rock-salt VC
functional: r²SCAN
cell volume per atom: 8.9 Å³ per atom
expt.: volume 9.14 Å³/atom (diffraction)

BiInS₂ [P2₁/m, No. 11]
functional: r²SCAN+rVV10
crystallographic density D_x: 6.10 g/cc
energy above the convex hull of competing phases: 23 meV/atom
atomisation energy per atom: 3.39 eV/atom
N(E_F): 0.01 per eV per atom

Li₅Co₃O₈ [P2/m, No. 10]
functional: r²SCAN+U
formation energy per atom: -1.68 eV/atom

CoPO₄ [Pnma, No. 62]
functional: r²SCAN
formation energy per atom: -1.88 eV/atom

VMoF6 [R-3]
functional: r²SCAN+U
net magnetization: 0.62 Bohr magnetons per atom

Rb₃LiBe₄As₄ [Cm, No. 8]
functional: HSE
calculated direct band gap: 2.29 eV

BaCuSn [P63/mmc]
functional: r²SCAN
net magnetization: 0.00 Bohr magnetons per atom

Y₂MnS₄ [Cmc2₁, No. 36]
functional: r²SCAN+rVV10
formation energy per atom: -2.02 eV/atom

TiReFeAl [F-43m, No. 216]
functional: r²SCAN
cell volume per atom: 14.0 Å³ per atom

BiHgF₅ [P3m1, No. 156]
functional: HSE
calculated direct band gap: 3.52 eV
crystallographic density D_x: 8.03 g/cc

hübnerite (MnWO₄)
functional: r²SCAN+U
net magnetization: 0.00 Bohr magnetons per atom

KTiSi2O6 [C2/c]
functional: r²SCAN+U
formation energy per atom: -3.02 eV/atom

LiSrLuTe₃ [Cmcm, No. 63]
functional: r²SCAN+rVV10
B_0: 40 GPa

CuMn₂B₃O₁₂ [C2, No. 5]
functional: GGA-PBE
net magnetization: 0.00 Bohr magnetons per atom

SrNiSi₂O₆ [I4, No. 79]
functional: r²SCAN+U
formation energy per atom: -2.74 eV/atom

TiFe₄B₈ [Imm2, No. 44]
functional: r²SCAN
calculated bandgap energy: 0.00 eV

Sr₂CuO₂F₂ [Cmce, No. 64]
functional: r²SCAN
crystallographic density D_x: 5.17 g/cc
energy above the convex hull of competing phases: 46 meV/atom
atomisation energy per atom: 5.01 eV/atom

CeRu₂B₂C [I4/mmm, No. 139]
functional: r²SCAN
crystallographic density D_x: 8.29 g/cc
energy above the convex hull of competing phases: 107 meV/atom
atomisation energy per atom: 6.49 eV/atom
N(E_F): 0.78 per eV per atom

BaFe₂Te₃ [Pm, No. 6]
functional: r²SCAN+rVV10
formation energy per atom: -0.75 eV/atom

LaMnFeS₄ [I222, No. 23]
functional: r²SCAN
largest atomic magnetic moment: 3.79 Bohr magnetons
J_s: 0.00 T
ferromagnetic stabilization energy relative to the lowest competing magnetic order: -396.9 meV per magnetic atom

K₂Cu₂GeS₄ [P2/c, No. 13]
functional: r²SCAN+rVV10
net magnetization: 0.00 Bohr magnetons per atom

Li₂BaGe [Pmmn, No. 59]
functional: r²SCAN+rVV10
calculated bandgap energy: 0.00 eV

orthorhombic OsB₂
functional: r²SCAN
net magnetization: 0.00 Bohr magnetons per atom

NaGdO₂ [R-3m, No. 166]
functional: r²SCAN
formation energy per atom: -2.93 eV/atom

BiTeClO₂(TeO₃) [Cm, No. 8]
functional: r²SCAN+rVV10
calculated bandgap energy: 3.01 eV

CeIr2B2 [Fddd]
functional: r²SCAN
largest atomic magnetic moment: 0.96 Bohr magnetons
J_s: 0.17 T
magnitude of the spin polarization at the Fermi level: 29 %
ferromagnetic stabilization energy relative to the lowest competing magnetic order: 3 meV per magnetic atom

BaICl [P63/mmc]
functional: HSE06+D3
calculated direct band gap: 4.02 eV
crystallographic density D_x: 4.83 g/cc
energy above the convex hull of competing phases: 118 meV/atom
expt.: BaICl (Pnma): density 4.6 g/cm³ (Eu-doped)

Ba₅Ca₂Th₂O₁₁ [I4/mmm, No. 139]
functional: r²SCAN
crystallographic density D_x: 6.41 g/cc
energy above the convex hull of competing phases: 98 meV/atom
atomisation energy per atom: 6.07 eV/atom

Rb₂Sc₂SnSe₅ [P2₁/m, No. 11]
functional: HSE
calculated bandgap energy: 1.66 eV

allabogdanite (Fe₂P)
functional: GGA-PBE
formation energy per atom: -0.48 eV/atom
expt.: Fe2P (P-62m): formation enthalpy -160.3 kJ/mol (298 K, relative to white phosphorus)

γ-Ni₂SiO₄
functional: r²SCAN+U
calculated bandgap energy: 3.68 eV

LiPN₂ [Pna2₁, No. 33]
functional: r²SCAN
net magnetization: 0.00 Bohr magnetons per atom